{"compound": "ε-zirconium(II) hydride", "expt.": "volume = 9.13 Å³/atom (diffraction)", "method": "DFT-LDA", "volume [Å³ per atom]": 8.8}
{"compound": "LiBeAs", "space_group": "P4/nmm", "expt.": "density = 3.41 g/cm³ (ZrSiS type, single crystal), a = 3.749, c = 6.219 Å (diffraction)", "method": "DFT (PBEsol)", "density [g/cm³]": 3.550, "mean distance to the nearest neighbour [Å]": 2.424, "lattice constant a [Å]": 3.717, "lattice constant c [Å]": 6.152, "mean distance from the As site to its 4 nearest neighbours [Å]": 2.319}
{"compound": "wurtzite BP", "space_group": "P63mc", "system": "+0.8% biaxial strain in the (11-20) plane", "expt.": "unstrained BP (F-43m): volume = 11.68 Å³/atom (diffraction)", "method": "DFT (PBEsol)", "volume [Å³ per atom]": 11.7}
{"compound": "GaBNP", "space_group": "P3m1", "system": "+3.6% biaxial strain in the (0001) plane", "method": "TPSS", "remark": "doubtful: the gap is so narrow that the bands may be inverted", "electron effective mass [electron masses]": 0.21}